Calculated properties

Compound; Space group; Case; observed; Method; Remark; Result
orthorhombic BaEr2ZnO5; #62; -; -; r2SCAN+rVV10; 4f levels left out; calculated band-gap energy 3.61 eV
L21 Ni2ZrAl; -; -; -; vdW-DF2; -; formation energy per atom -0.62 eV per atom
rhombohedral RbTbSe2; #166; using the r2SCAN-rVV10 relaxed structure; -; HSE; 4f levels left out; calculated band-gap energy 2.66 eV
orthorhombic titanium(III) oxide chloride; #59; -; -; r2SCAN+rVV10; in its own antiferromagnetic order; magnetic moment per atom 0.00 μB per atom
monoclinic Bi2Hg3S2Cl8; #12; -; a = 12.938, b = 7.383, c = 9.261 Å (on the paper's own axes); rVV10; -; "lattice parameter a 13.213 Å; lattice constant b 7.495 Å; lattice parameter c 9.370 Å; angle between the a and c axes 117.64 deg"
jeppeite (K2Ti6O13); C2/m; -; band gap = 3.5 eV (powder); HSEsol; -; calculated minimum direct band gap 4.66 eV
tetragonal europium diselenide; #140; -; -; RPBE; -; spin moment of europium 6.78 μ_B
cubic LuIr2; #227; -; -; OFR2; -; formation energy per atom -0.82 eV per atom
C14 ScOs2; -; -; -; LDA; -; average volume per atom 16.0 A^3/atom
half-Heusler LuPtBi; F-43m; -; -; HSE; -; formation energy per atom -1.17 eV per atom
tetragonal Cs2Ag2TiS4; #132; -; a = 6.024, c = 13.566 Å (153 K, X-ray diffraction); r²SCAN; -; "lattice parameter a 6.069 Å; lattice parameter c 13.835 Å"
orthorhombic CsBi3Se5; #62; -; -; r2SCAN-L; -; calculated minimum direct band gap 1.31 eV
C14 zirconium dialuminide; #194; -; -; vdW-DF3-opt2; -; average volume per atom 17.5 A^3/atom
orthorhombic barium chromate(VI); #62; -; formation enthalpy = -1446 kJ/mol, or -2.4978 eV/atom (298 K); BEEF-vdW; -; formation energy per atom -2.49 eV per atom
zircon-type cerium(III) vanadate; -; -; bulk modulus = 118.9 GPa (zircon, high-pressure powder XRD); PBE0, Reuss's bound, as under hydrostatic pressure; -; B_0 113 GPa
gamma-Si3N4; Fd-3m; -; a = 7.8 Å (γ, powder, X-ray diffraction); HSE; -; lattice parameter a 7.707 Å